Simulation summary

Mo2WHfN4 (space group P3m1) by MACE-MPA-0 (machine-learned potential) -> formation energy -0.5 eV per atom
Sc2YN3 (space group C2/m), +2% (100) biaxial strain by PET-OMat-S+D3(BJ) (machine-learned potential) -> volume 13 Å³ per atom
Hg3Co4MgLi8 (space group P-42m) by PBE -> formation energy 0.1 eV per atom
Te3MoO12 (space group P4mm), at the lattice parameters of W3MoO12 by HSE06 -> theoretical band gap 0.7 eV
magnesium oxide by MACE-MPA-0 (machine-learned potential) -> longitudinal speed of sound in a polycrystal 9.300 km/s, transverse speed of sound in a polycrystal 5.739 km/s, elastic Debye temperature 885.6 K; vs experimental value: longitudinal speed of sound = 9.57 km/s, transverse speed of sound = 6.041 km/s (periclase, single crystal, 298 K, isotropic average from single-crystal data), Debye temperature = 946 K (calorimetric, low-temperature limit)
SnPdAg2 (space group Pm), uniaxial strain ∥ [100]: +1.6% by PBE -> density of states within about 0.2 eV of the Fermi level 0.373 states/eV per atom, energy relative to the unstrained cell 0.659 meV/atom, uniaxial stress, positive in tension 0.668 GPa
ScInO3 (space group P63/mmc), +1% (0001) biaxial strain by PBEsol -> energy relative to the unstrained cell 2.692 meV/atom, mean in-plane stress, positive in tension 3.492 GPa
hexagonal diamond silicon by r2SCAN -> volume 20 Å³ per atom; vs experimental value: Si (Fd-3m): volume = 20.02 Å³/atom (diffraction)
SnPtS4, sheet by PBE -> ionization energy 6.1 eV
ZrHfCo4Si4 (space group C2/m), -1% (100) biaxial strain by optB88-vdW -> density of states within about 0.2 eV of the Fermi level 0.466 states/eV per atom
Cd2PbTe3 (space group Imm2) by SevenNet-l3i5 (machine-learned potential) -> formation energy -0.4 eV per atom
WNBr, atomically thin sheet by RPBE (remark: doubtful) -> work function 5.3 eV
Hf3SrBa2O9 (space group Cmmm), at the lattice parameters of Ba2SrTi3O9 by HSEsol -> theoretical smallest direct gap 5.339 eV
zinc metavanadate (space group C2), at p = 10 GPa by PBEsol -> volume 10 Å³ per atom; vs experimental value: ZnV2O6 (C2) at ambient pressure: volume = 11.07 Å³/atom (diffraction)
Ga2PdLa (space group Cmmm), at p = 9 GPa by r2SCAN -> volume 20 Å³ per atom
CuAlCl4 (space group P-42c), +4.5% shear strain between [001] and [110] by HSE06 -> theoretical smallest direct gap 4.635 eV; vs experimental value: unstrained CuAlCl4 (P-42c): optical gap = 4.39 eV (powder, diffuse reflectance)
sodium nitrate (space group R3m), at the lattice parameters of AgNO3 by r2SCAN -> theoretical smallest direct gap 3.128 eV
ZrLi2TeO6 (space group R3), +0.8% (0001) biaxial strain by PBE -> strain normal to the (0001) plane -0.584 %
TaInS2 (space group P63/mmc) by TPSS -> density of states within about 0.2 eV of the Fermi level 0.373 states/eV per atom
AlScN2 (space group P4/mmm), +1.5% shear, axes [100] and [001] by vdW-DF-C09 -> theoretical smallest direct gap 0.592 eV
Al4PAs3 (space group Cc) by PET-OMAD-S (machine-learned potential) -> volume 22 Å³ per atom
IrRhCo2 (space group Cm) by PBEsol -> magnetic moment 0.6 μB per atom
CuAu-ordered Ga2PAs by rev-vdW-DF2 -> volume 22 Å³ per atom
Ge2SiN4 (space group I-42d), under uniaxial strain of +3% in the [100] direction, other dimensions fixed by PBE -> uniaxial stress, positive in tension 8.630 GPa
magnesium orthosilicate (space group P-3m1), +1.5% (10-10) biaxial strain by PBEsol -> lowest optical phonon at the zone centre (negative if imaginary) 142.1 cm⁻¹
Al2PAs (space group Pmn21) by r2SCAN+rVV10 (remark: doubtful) -> hole mass (harmonic mean over directions) 0.452 m_e
NbTa3C2 (space group P2/m) by PBEsol -> density of states within about 0.4 eV of the Fermi level 0.330 states/eV per atom
gamma-molybdenum monocarbide by PBE -> formation energy -0.2 eV per atom; vs experimental value: formation enthalpy = -8.4 kJ/mol (simple hexagonal, 298 K)
InTaPBr, atomically thin sheet, at the lattice parameters of TaInPI by HSE03 (remark: doubtful) -> work function 3.8 eV
ZnCd6SeTe6 (space group Cm) by PET-OMAD-S (machine-learned potential) -> shear modulus (Hill average) 14.90 GPa, Young's modulus (Hill average) 40.03 GPa, Poisson's ratio (Hill average) 0.343, longitudinal speed of sound in a polycrystal 3.277 km/s, transverse speed of sound in a polycrystal 1.603 km/s, elastic Debye temperature 168.1 K
TaWV2 (space group Fm-3m) by PBEsol -> formation energy 0.0 eV per atom
copper antimony ditelluride (space group R3m) by SCAN -> density of states within about 0.2 eV of the Fermi level 0.407 states/eV per atom, mean Fermi velocity 4.081 10⁵ m/s